compound	space group	case	experimental value	theory	result
Mg3S2Se2Te2Zn3	C2	-	-	GGA-PBEsol	incompressibility 53 GPa
K2NiF4-type Rb2MgF4	I4/mmm	+3% uniaxial strain along [100]	-	AM05	E_strain 2.428 meV per atom; longitudinal stress in uniaxial tension (+) or compression (−) 1.716 GPa
ordered AgBr0.75I0.25	I-42m	-	-	TASK	average electron effective mass 0.30 m₀
C15 Cr2Nb	Fd-3m	-	volume 14.13 Å³/atom (diffraction)	rVV10	volume 14 Å3/atom